TaWS₃Se (P3m1), neutral Se antisite on the Ta site (Se_Ta), 24-atom cell, μ_i = μ_i(pure element) by PBE (remark: doubtful: it includes the strain energy of another functional's geometry) → defect formation enthalpy ΔH_f 5.30 eV
ordered W₀.₅Mo₀.₅GeSi(010) surface (Cm), 9.8 Å thick layer by PBE → average nearest-neighbour interatomic distance 2.604 Å, film thickness (nucleus to nucleus) 8.402 Å, min. internuclear distance 2.532 Å
α-quartz silicon dioxide(0001) surface, 9.1 Å thick layer by PBE → ionisation energy 8.58 eV; vs measured: SiO2 (amorphous): ionisation energy = 9.4 eV
Li₂ClF(110) surface (P4/mmm), 7.2 Å thick layer by PBE (remark: doubtful: the cells may differ in a second way, such as a distortion that only some of them made, so their differences needn't come from the stated change) → calculated direct band gap 6.103 eV
RuSeTe (Pmn21), neutral Se interstitial, 24-atom cell by PBE → largest displacement of a host atom 1.231 Å
LaIr2Si2 (I4/mmm), (100) surface, 6.2 Å film by r²SCAN (remark: doubtful: it includes the strain energy of another functional's geometry) → surface energy γ 1.88 J m-2
aluminum nitride(101̄0) surface, 10.8 Å thick layer by HSE06+D3(BJ)-ATM → ionisation energy 6.36 eV; vs measured: AlN (P63mc): ionisation energy = 9.5 eV (air-exposed epitaxial film, unchanged after sputter and anneal, synchrotron ARUPS)
SrPbO3 (Imma) by LAK → calculated VBM–CBM gap 0.71 eV; vs measured: SrPbO3 (Pnma): band gap = 1.76 eV (optical)